First-principles data

Formula	Symmetry	System	Theory	Remark	Result	experimental value
AgPd2Sc3	#123	-	SG4	-	volume per atom 18 Å^3/atom	-
GaIn3PSb3	#160	external pressure of 0.5 GPa	r²SCAN	-	ΔV/V -0.976 %	-
RaHfO3	Pm-3m	-	LDA	-	lowest zone-center optical phonon frequency (negative if imaginary) 114.9 cm⁻¹; mean high-frequency relative permittivity 4.808; n_avg (long-wavelength limit, mean over directions) 2.193; birefringence (ne − no) 0.000	-
CaGe4O9	#5	biaxially strained by -0.5% in the (010) plane	PBEsol	-	static εr 14	-
Sn2CSi	#160	-	HSE06	doubtful	electronic DOS in a window of about ±0.2 eV centered on the Fermi energy 0.267 states/eV per atom	-
La2CdSiO6	#148	-	PBEsol	-	formation energy from the elements -2.8 eV/atom	-
monoclinic nickel tungstate	-	-	optB88-vdW	not the ground state	largest local magnetic moment (spin contribution) 1.561 μ_B	ordered moment 2.25 μB (for Ni, by neutron diffraction, on a single crystal)
Cd3ZnSeTe3	R3m	-	r2SCAN+D3(BJ)-ATM	-	mh* (harmonic average over directions) 0.241 mₑ	-
Al3GaP2Sb2	#160	sheared by +1.2% between the [11-20] and [1-100] axes	GAM	-	lowest zone-center optical phonon frequency (negative if imaginary) 49.58 cm⁻¹	-
CdRb2Br4	#139	in the Rb2CrBr4 lattice	r²SCAN	-	mean distance to the closest neighbouring atom 2.865 Å; mean bond length between the Cd site and its 6 nearest neighbours 2.695 Å	-
AgPdYCa	#216	-	rev-vdW-DF2	-	volume per atom 23 Å^3/atom	-
Zn6S3Se2Te	#156	biaxially strained by +0.75% in the (0001) plane	HSE06	without LO-TO splitting	highest-frequency Γ mode without LO–TO splitting 328 cm⁻¹	-